DFT results

* ordered Sn₀.₂₅Ge₀.₅Si₀.₂₅ in I2₁2₁2₁: GGA-PBEsol average volume per atom 25 A^3/atom
* rutile TiO₂, (100)-oriented surface, 6.9-Å-thick slab: GGA-PBE ionization potential (IP) 7.8 eV [measured: TiO2 (P42/mnm): ionisation energy 7.57 eV (single crystal, (001) face, UPS work function plus XPS valence-band edge)]
* ordered PtGe₀.₂₅Si₀.₇₅ in Pmc2₁, Si_Ge⁰, calculated in a cell of 32 atoms: GGA-PBE density of states N(E) averaged over approximately E_F ± 0.4 eV 0.264 states/eV per atom
* KNbO3 in Amm2, W substituting for Nb, under -1% of biaxial strain in the (100) plane, 25% W: HSE calculated largest gap near E_F 2.472 eV, calculated highest occupied to lowest unoccupied eigenvalue gap 0.000 eV
* ordered In₀.₈Ga₀.₂As₀.₂P₀.₂Sb₀.₆ in Cm: PW91 (remark: doubtful: it includes the strain energy of another functional's geometry) ΔH_mix relative to In₄GaAs₂Sb₃ (Cm) and In₄GaP₂Sb₃ (Cm) 0.799 meV atom⁻¹
* V₂CSi in R3̄m, (112̄0)-oriented surface, 7.2-Å-thick slab: GGA-PBEsol density of states N(E) averaged over approximately E_F ± 0.2 eV 0.916 states/eV per atom
* TaWN₂ in P3m1, (112̄0)-oriented surface, 7.6-Å-thick slab: GGA-PBE (remark: doubtful: it includes the strain energy of another functional's geometry) E_surf 1.3 J/m²
* WTeMo₂O₁₂ in I4mm: SevenNet-l3i5 (machine-learned potential) highest Γ-point phonon frequency of the simulation cell 1003 cm⁻¹
* SiC in P6̄m2, (112̄0)-oriented surface, 7.7-Å-thick slab: vdW-DF (remark: doubtful: it includes the strain energy of another functional's geometry) E_surf 1.9 J/m² [measured: SiC (phase not stated): mean surface energy 2.8 J/m² (ceramic)]
* Sb₄As₃Br₃ in C2/m: DFT-LDA calculated energy band gap 0.0 eV
* Janus SnSSe in P3m1, isolated sheet, 2-layer-thick film: PBE+D3(BJ) mean NN distance 2.642 Å, vertical height h between the lowest and highest atoms 8.987 Å, mean interlayer distance 5.910 Å
* defect chalcopyrite CdAl₂S₄, Vac_Al⁰ (site 1 of 2), calculated in a cell of 35 atoms: DFT-LDA net spin magnetization integrated over the cell 1 μ_B, maximum atom-resolved spin moment 0.113 μ_B